HSEsol gives the monoclinic ordered Sc0.75Al0.25N (010) surface in C2/m, #12 (6.2 Å thin film) an ionisation energy of 4.05 eV.
DFT-LDA gives an isolated sheet of monoclinic HfSnS4 in C2/m, #12 (thickness 1 layer) an ionisation energy of 6.68 eV.
PW91 gives a sheet of PbSi3C3Sn in P3m1 (2 layers) (remark: doubtful) a work function Φ of 4.11 eV.
revPBE gives the monoclinic AlGaO3 (100) surface (5.2 Å thin film) an ionisation energy of 6.60 eV.
DFT (PBEsol) gives hexagonal InGaO3 a lattice parameter along the a axis of 3.325 angstrom and a lattice parameter c of 12.04 angstrom. Experimentally, it has a = 3.31, c = 12.039 Å (diffraction).
DFT (PBEsol) predicts that rhombohedral Ag3NbTeS3 in R3m, #160 has a mean electronic dielectric constant ε∞ of 6.049 and a directionally averaged long-wavelength refractive index of 2.459.
DFT (PBE) gives a sheet of tolbachite (CuCl2) in C2/m (2 layers) a net magnetization of 0.33 Bohr magnetons per atom.
DFT (PBEsol) gives monoclinic CoNiPd2 in P2/m, #10 a net magnetization of 0.83 Bohr magnetons per atom.
DFT (PBEsol) predicts that a neutral gold interstitial in tetragonal AuAg9In2 in P4/mmm, #123 (calculated in a cell of 24 atoms) has a maximum host-atom displacement of 1.636 angstrom.
r2SCAN meta-GGA predicts that yttrium replacing barium (next to 6 Al, 7 Ba, 2 Bi and 1 In) in orthorhombic Ba10InAl10Bi in Pmm2, #25 (Y doping level: 10%) has a D(E) averaged from about 0.4 eV below to about 0.4 eV above EF of 0.471 states/eV per atom.
HSEsol gives a neutral arsenic vacancy (site 4 of 6) in monoclinic AlB5As6 in Pm, #6 (calculated in a cell of 24 atoms) a calculated largest spacing between adjacent energy levels near the Fermi level of 0.277 eV and a calculated HOMO-LUMO gap of 0.000 eV.
rev-vdW-DF2 gives antimony replacing tellurium in hexagonal ZrSeTe in P-6m2, #187 (Sb doping level: 12.5%) a lattice parameter along the a axis of 3.742 angstrom, a lattice parameter c of 13.47 angstrom, a mean distance between the dopant and its 3 nearest neighbours of 3.042 angstrom and a volume change per atom of -1.658 %.
DFT (PBEsol) gives RuIrGaAl in P4mm a minimum optical phonon frequency ω_min at the Γ point (imaginary modes negative) of 113.7 1/cm.
DFT (PBE) gives monoclinic CdZnMo2O8 in P2, #3 (remark: doubtful) a directionally averaged hole effective mass (harmonic mean) of 1.819 m_e.
HSE06 hybrid DFT gives the trigonal SnPb2SeTe2 (10-10) surface in P-3m1, #164 (11.5 Å thin film) a calculated Eg^dir of 0.713 eV.
HSE03 predicts that the wurtzite CdTe (11-20) surface in P63mc, #186 (9.2 Å thin film) has a calculated Eg^dir of 2.297 eV. In experiments on CdTe (P63mc), the band gap is 1.47 eV (film, UV-Vis absorption).